Task: estimate the DFT (r2SCAN) result for the (111) surface of sulvanite (Cu3VS4) (remark: may be polar).
Answer: surface energy γ 0.7 J m-2

Experiment gives Fe2O3 (R-3c) a saturation moment per atom of 0.002 μB (α (hematite), in a saturating field, along perpendicular to [111], weak ferromagnetic moment of canted antiferromagnet).
Q: What does DFT (r2SCAN) give for α-iron sesquioxide (space group R-3c, no. 167)?
A: The net magnetic moment μ is 0.0 Bohr magnetons per atom.

Task: estimate the DFT (r2SCAN) result for layered antiperovskite Li7O2Br3 (space group I4/mmm).
Answer: K0 39 GPa

Q: What does DFT (r2SCAN) give for orthorhombic LaRh2B2 (lanthanum rhodium boride) (space group Fddd, no. 70)?
A: The K0 is 171 GPa.

Q: What does DFT (r2SCAN) give for hexagonal Ti-Al compound Ti2Al (space group P6_3/mmc, no. 194) (remark: the crystal is unstable)?
A: The energy released on H2 uptake is 1.74 eV per molecule.

In experiments on CaMg(CO3)2 (R-3), the formation enthalpy is -2326.3 kJ/mol (298.15 K).
Q: What does r2SCAN+rVV10 give for dolomite calcium magnesium dicarbonate (space group R-3, no. 148)?
A: The ΔHf is -2.4 eV/atom.

Q: What does DFT (r2SCAN) give for monoclinic TlCr3S5 (thallium chromium sulfide) (space group C2/m, no. 12) (remark: the magnetic order is undecided)?
A: The largest atom-resolved magnetic moment is 2.75 μ_B, the saturation magnetic polarisation Js is 0.00 T and the energy by which FM order is favored over the best competing order is -16 meV per magnetic atom.

Q: What does DFT (r2SCAN) give for orthorhombic Sr2Zn3Si (strontium zinc silicide) (space group Fmmm, no. 69)?
A: The modulus of rigidity is 29 GPa and the elastic modulus is 73 GPa.

Task: estimate the r2SCAN+rVV10 result for the (530) surface of orthorhombic Cd4ZnSe5 (cadmium zinc selenide) (space group Cmc2_1, no. 36).
Answer: surface energy γ 0.5 J m-2

Task: estimate the DFT (r2SCAN) result for the (110) surface of Y5AlSe4 (space group I4/m).
Answer: electron work function 2.6 eV

Q: What does DFT (r2SCAN) give for orthorhombic Zr3Te4 (zirconium telluride) (space group Cmmm, no. 65)?
A: The ΔHf is -0.9 eV/atom.

As measured, Fe2MnSi (Fm-3m) has a saturation moment per atom of 0.583 μB (L2_1).
Q: What does DFT (r2SCAN) give for cubic Fe2MnSi (iron manganese silicide) (space group Fm-3m, no. 225)?
A: The net magnetic moment μ is 0.0 Bohr magnetons per atom.

Q: What does DFT (PBEsol) give for the (210) surface of CsCl-type TiBe?
A: The surface energy γ is 2.9 J m-2.

Q: What does r2SCAN+rVV10 give for tetragonal BaMnC (barium manganese carbide) (space group P4/nmm, no. 129)?
A: The net magnetic moment μ is 0.0 Bohr magnetons per atom.

Q: What does r2SCAN+U+rVV10 give for monoclinic Mn5(TeO3)4Cl2 (space group P2_1/c, no. 14) (remark: the magnetic order is undecided)?
A: The largest atom-resolved magnetic moment is 4.24 μ_B, the saturation magnetic polarisation Js is 0.16 T and the energy by which FM order is favored over the best competing order is -15 meV per magnetic atom.

Task: estimate the DFT (r2SCAN) result for tetragonal Mn-Co-Ga compound Mn4Co5Ga (space group P4/mmm, no. 123).
Answer: net magnetic moment μ 0.0 Bohr magnetons per atom

Task: estimate the r2SCAN+U result for triclinic LiMn2(PO4)2·2H2O (space group P1, no. 1).
Answer: mean atomic volume 10 Å³/atom

Task: estimate the r2SCAN+U result for monoclinic MnBO3 (space group C2/c, no. 15).
Answer: mean atomic volume 9 Å³/atom

Task: estimate the r2SCAN+rVV10 result for tetragonal Cd3BeTe4 (cadmium beryllium telluride) (space group I-42m, no. 121).
Answer: K0 47 GPa

Experiment gives Ca3Ti2O7 (Cmc21) a band gap of 3.94 eV (single crystal, 300 K, optical absorption) and a density of 3.75 g/cm³ (annealed at 1200 C).
Q: What does hybrid DFT (HSE06) give for Ca3Ti2O7 (space group Cmc21)?
A: The theoretical direct band gap is 4.16 eV, the theoretical density is 3.83 g/cm^3 and the energy relative to competing phases is 25 meV atom⁻¹.

Q: What does r2SCAN+U give for orthorhombic MgFeCrO4 (magnesium iron chromium oxide) (space group Imma, no. 74)?
A: The mean atomic volume is 11 Å³/atom.

Q: What does hybrid DFT (HSE06) give for tetragonal Cu2BeGeSe4 (space group I-4, no. 82)?
A: The theoretical direct band gap is 1.45 eV and the theoretical Eg^SOC is 1.31 eV.

Q: What does r2SCAN+rVV10 give for Na3LiS4 (space group P-6m2)?
A: The mean atomic volume is 20 Å³/atom.

When SrPd5 (P6/mmm) is measured, the volume is 18.37 Å³/atom (diffraction).
Task: estimate the DFT (r2SCAN) result for SrPd5 (space group P6/mmm).
Answer: mean atomic volume 19 Å³/atom